Simulation summary

## ordered Hf₀.₈Zr₀.₂Se₂, 2D form, ε_biax = +3% in plane
HISS+SOC results
ionization energy: 6.60 eV

## NiPdMn (space group C2/m), under 7.5 GPa
GAM results
net magnetization: 1.61 μB/atom

## TeO₂ (space group Ima2), strained +1.5% in shear between [001] and [100]
DFT (r2SCAN) results
theoretical minimum direct band gap: 3.266 eV
expt.: unstrained TeO2 (alpha-TeO2 (paratellurite), P41212): smallest direct gap = 3.79 eV (powder, diffuse reflectance spectroscopy)

## C7H3F2N (space group P21/m), at 1 GPa
r2SCAN+D3(BJ) results
effective mass of electrons: 2.21 m_0

## cubic TiLaO3 (space group Pm-3m)
DFT (r2SCAN) results
E_f: -3.53 eV/atom

## ordered W₀.₄Mo₀.₆N (space group P-6m2)
PET-OMat-S (machine-learned potential) results
E_f: -0.33 eV/atom

## HgI (space group P6₃mc), under 0.5 GPa
M06-SX results
remark: doubtful: it includes the strain energy of another functional's geometry
enthalpy relative to the I4/mmm phase: 385.9 meV atom⁻¹

## MoMgF₆ (space group P6₃/mmc)
DFT (r2SCAN) results
E_f: -2.50 eV/atom

## NpP (space group Pm-3m)
DFT (PBEsol) results
ν (Hill average): 0.385
longitudinal wave velocity of the polycrystalline aggregate: 3.612 km/s
transverse wave speed c_T in a polycrystalline solid: 1.563 km/s
Debye characteristic temperature from elastic data: 199.7 K

## Sc₄AsTeSeS (space group Imma), 100% unlike-species pairs, Imma ordering
MACE-MPA-0 (machine-learned potential) results
transverse wave speed c_T in a polycrystalline solid: 3.208 km/s
Debye characteristic temperature from elastic data: 384.1 K

## Ni₃Pd₂Fe₃Mn₂ (space group P4/mmm)
PET-OMat-S (machine-learned potential) results
E_f: -0.04 eV/atom

## GaCo₂Ir₂Mn₂Si (space group P-4m2)
MACE-MPA-0 (machine-learned potential) results
cell volume per atom: 12.8 Å³/atom

## Zn₂Pd₃Nb (space group P4/mmm)
LAK results
remark: doubtful: it includes the strain energy of another functional's geometry
E_f: -0.40 eV/atom

## Sn₄Se₃SC₄N₄F₄ (space group Pm), (001) biaxial strain, ε = +0.75%
r2SCAN+rVV10 results
strain energy E_s: 0.182 meV atom⁻¹
half-trace of the in-plane stress tensor (compression negative): 0.256 GPa

## AlPd₂Hf (space group P6₃/mmc)
PBEsol+DMFT results
maximum long-time d-shell magnetic moment in the paramagnetic phase: 0.019 Bohr magnetons
maximum instantaneous local moment of a d shell: 0.782 Bohr magnetons
effective mass enhancement: 1.006

## In₃NiCo₂ (space group I4/mmm), 56% unlike-species pairs, I4/mmm ordering
PBEsol+SOC results
N(E) within ~0.4 eV of E_F: 0.720 states/eV per atom
maximum site-projected spin moment: 0.663 Bohr magnetons
magnitude of the largest atomic orbital magnetic moment: 0.058 Bohr magnetons
relative energy E_rel (reference: P4/mmm ordering): 2.852 meV atom⁻¹